First-principles data

Within DFT-r2SCAN, La3HfSc2Ga6 in Cmmm is found to have a calculated electronic band gap of 0.0 eV.

Within PET-MAD-S 1.6 (machine-learned potential), Pb5SSeTe3 in #160 is found to have a formation energy from the elements of -0.6 eV per atom.

Within SevenNet-0 (machine-learned potential), TiNbO4 in #119 (under uniaxial strain of +1% in the [001] direction) is found to have a mean atomic volume of 13 Å3/atom.

Within optB88-vdW, 1T-stannic selenide in #164 (shear strain of +3% between the [11-20] and [1-100] directions) is found to have a lowest optical phonon frequency at Γ (imaginary shown as negative) of 115.9 cm-1.

Li2MgGeSeS3 in #1 was studied in DFT-HSE06, where its mean atomic volume equals 22 Å3/atom.

Experimentally, BN (hexagonal (h-BN), P63/mmc) has a smallest direct gap of 6.45 eV (film, doped, 300 K, photocurrent excitation spectroscopy). hexagonal boron nitride (at 4 GPa) was studied in DFT-HSE06, where its calculated minimum vertical band gap equals 5.779 eV.

Within DFT-PBEsol, Ba2InBiO6 in #148 is found to have a lowest optical phonon frequency at Γ (imaginary shown as negative) of 24.58 cm-1.

Hf2NbAl in #123 was studied in DFT-PBEsol, where its mean atomic volume equals 19 Å3/atom.

Within DFT-PBEsol, Ga4AlP5 in #119 is found to have a second-order elastic constant C13 of 61.49 GPa, a second-order elastic constant C33 of 132.7 GPa, a second-order elastic constant C44 of 65.19 GPa, a νH of 0.249, an empirically predicted hardness HV of 7.763 GPa and a polycrystalline longitudinal elastic wave velocity vl of 6.373 km/s.

Within PET-OMat-S (machine-learned potential), K2BeGeTe4 in I-4 (remark: without LO-TO splitting) is found to have a highest optical phonon frequency at Γ of 435 cm-1.

I8BrCl3 in #1 was studied in HSE06+D3(BJ) (remark: without LO-TO splitting), where its highest optical phonon frequency at Γ equals 342 cm-1.

Within GAM, CrGe4 in Im-3m is found to have a total magnetic moment per atom of 0.5 μB/atom.

Zr2ZnGe in #123 was studied in MACE-MPA-0 (machine-learned potential) (remark: without LO-TO splitting), where its highest optical phonon frequency at Γ equals 206 cm-1.

Within PET-MAD-S 1.6 (machine-learned potential), KBrI2 in #194 is found to have a formation energy from the elements of -1.0 eV per atom.

Within SCAN+rVV10, EuNiGe3 in #107 is found to have a density of states within about 0.2 eV of the Fermi energy of 0.521 states/eV per atom, a spin polarization ratio near the Fermi energy of 42.44 % and a maximum local spin moment of 6.548 μB.

SrGaAlS4 in P4/nbm was studied in vdW-DF3-opt1, where its formation energy from the elements equals -1.5 eV per atom.

Within GFN1-xTB (tight binding), In4GaP4Bi in #44 is found to have a lowest optical phonon frequency at Γ (imaginary shown as negative) of 16.50 cm-1.

Within DFT-HSE06, AuAs in #11 is found to have a calculated electronic band gap of 0.0 eV.

Mn3W3Si2 in R32 was studied in AM05, where its mean atomic volume equals 13 Å3/atom.

Within DFT-r2SCAN, BeHgS2 in #122 is found to have a density ρ of 5.893 g/cm3, an average nearest-neighbor distance of 2.235 Å, a lattice parameter a of 5.487 Å, a cell parameter along the c axis of 10.25 Å and a minimum Hg–neighbor distance d_min of 2.564 Å.

Within DFT-PBEsol, Cu2CdSnS2Se2 in #5 (+0.75% (001) biaxial strain) (remark: without LO-TO splitting) is found to have a highest optical phonon frequency at Γ of 314 cm-1.

Within PBE0, YCrF6 in #148 (-4.5% (0001) biaxial strain) is found to have a maximum local spin moment of 2.576 μB, a strain energy of 4.371 meV atom⁻¹ and a mean in-plane normal stress in the tension-positive convention of -0.772 GPa.

Within optPBE-vdW, Sc2In2N in #166 is found to have a density of states within about 0.2 eV of the Fermi energy of 0.601 states/eV per atom.

Within DFT-HSE06, HfMnRuRh in #216 is found to have a calculated electronic band gap of 0.0 eV.